With GGA-PBEsol, we obtain for monoclinic Ni4SiGe3 in Pm ((001)-plane biaxial strain: -1%) an electronic DOS in a window of about ±0.2 eV centered on the Fermi energy of 0.307 states/eV per atom, an elastic strain energy of 2.085 meV atom⁻¹ and a mean in-plane normal stress in the tension-positive convention of -2.619 GPa.
Calculations on Te-I ((10-10)-plane biaxial strain: +1.5%) with GW (G₀W₀@PBE) yield a calculated direct gap Eg,dir of 0.382 eV. In experiments on unstrained Te (P3221), the band gap is 0.33 eV (single crystal, 10 K, absorption edge fitted with exciton theory).
With MACE-MPA-0+D3(BJ) (machine-learned potential), we obtain for rhombohedral InGaSSe in R3m (uniaxially strained by -1.5% along [11-20]) a volume of 26 Å³ per atom.
Calculations on monoclinic GaAlNSb in Pm with PET-OMat-S (machine-learned potential) yield a formation energy per atom of -0.2 eV per atom.
With revTPSS, we obtain for NbSiO4 in I41md (on the lattice of SiGeO4) (remark: doubtful: a missing or small moment may come from starting with too little spin, or none) an electronic DOS in a window of about ±0.4 eV centered on the Fermi energy of 0.329 states/eV per atom.
With r²SCAN, we obtain for trigonal Sn3C2Ge in P3m1 a formation energy per atom of 0.7 eV per atom.
Calculations on LaY in P3m1 with r²SCAN yield a volume of 35 Å³ per atom.
With GGA-PBEsol, we obtain for PtCu5Sn6 in C2/m (+3% biaxial strain in the (001) plane) a volume of 19 Å³ per atom.
With GGA-PBEsol, we obtain for orthorhombic K2MgO2 in Immm (remark: without LO-TO splitting) an ω_max(Γ) of 499 cm^-1.
With GGA-PBE, we obtain for Cs6OBr4 in R-3c (-1.6% biaxial strain in the (0001) plane) an a of 13.78 Å, a lattice constant c of 17.76 Å, a ρ_calc of 3.864 g/cm3, a mean nearest-neighbour distance of 3.177 Å, a shortest Cs–neighbor distance in the first coordination shell of 2.896 Å and a longest Cs–X distance (X = first-shell neighbor) of 2.896 Å.
With GFN1-xTB (tight binding), we obtain for beta-Ga2O3 ((001)-plane biaxial strain: +2.4%) a volume of 12 Å³ per atom. Experiment gives unstrained Ga2O3 (C2/m) a volume of 10.44 Å³/atom (273 K, diffraction).
With r²SCAN, we obtain for InGaP2 in P-4m2 a conduction-band effective mass of 0.10 m_0. In the lab, InGaP2 (alloy, F-43m) shows an electron mass of 0.092 m_e (film, optically detected cyclotron resonance).
Calculations on orthorhombic BaPbTiSnO6 in Aem2 with SevenNet-l3i5 (machine-learned potential) yield a transverse sound velocity vt of the polycrystalline aggregate of 2.211 km s⁻¹ and a θD^el of 292.2 K.
Calculations on FeRhNi2 in P3m1 with GGA-PBE yield a mean carrier speed at the Fermi energy of 2.182 10⁵ m/s, a spin polarization near the Fermi level of -45.68 %, a max. atomic spin moment ms of 2.757 Bohr magnetons, a Drude ħω_p (rms average over x, y and z) of 5.235 eV, an ωp (basal plane) of 5.758 eV and a ρ0λ averaged over transport directions of 7.490 10⁻¹⁶ Ω m².
Calculations on orthorhombic GaAl2BN4 in Fmm2 with mBJ (remark: doubtful) yield a reciprocal of the direction-averaged inverse hole effective mass of 0.652 m_0.
Calculations on an isolated sheet of CrGaS2Br2 with HSE yield a max. atomic spin moment ms of 2.996 Bohr magnetons.
With PET-MAD-S 1.6 (machine-learned potential), we obtain for monoclinic SiGe5N8 in Pm (uniaxially strained by -0.5% along [010]) a volume of 12 Å³ per atom.
Calculations on monoclinic CsLuC2O6 in C2/c (uniaxial strain ∥ [100]: +2%, transverse dimensions constant) with GGA-PBEsol (remark: doubtful) yield a reciprocal of the direction-averaged inverse hole effective mass of 2.637 m_0.
With GGA-PBE, we obtain for orthorhombic NbTiSiGe in Pmmm (at 2.5 gigapascals) an a of 3.621 Å, a b lattice parameter of 3.789 Å, a lattice constant c of 4.579 Å, a ρ_calc of 6.383 g/cm3, a mean nearest-neighbour distance of 2.620 Å and a shortest Ti–neighbor distance in the first coordination shell of 2.620 Å.
Calculations on tetragonal AlTaO4 in P-4m2 with GGA-PBE yield a volume of 10 Å³ per atom. Experiment gives AlTaO4 (C2/m) a volume of 11.73 Å³/atom (diffraction).
Calculations on triclinic Sr2VSO6 in P-1 with PBE+U yield a formation energy per atom of -2.3 eV per atom.
With CHGNet 0.3.0+D3(BJ) (machine-learned potential), we obtain for triclinic LiBiV4O12 in P-1 (at 2.5 gigapascals) a volume of 11 Å³ per atom.
With DFT-LDA, we obtain for tetragonal NaAlSi in P4/nmm an electronic DOS in a window of about ±0.2 eV centered on the Fermi energy of 0.142 states/eV per atom.
With GGA-PBE, we obtain for a sheet of GeSb2STe3 (+3% uniaxial strain in its plane, at right angles to a shortest lattice vector) (remark: doubtful) an electron affinity (EA) of 4.7 eV.